rhombohedral Cd3Ga2O6 (R3m, no. 160), uniaxially strained by -3% along [11-20]
functional: PBE
volume: 13.8 Å³/atom

CsCl-type AuCs (Pm-3m, no. 221), uniaxially strained by -1.2% along [001]
functional: PBE+D4
volume: 39.9 Å³/atom
experiment: unstrained AuCs (Pm-3m): volume = 38.60 Å³/atom (293 K, diffraction)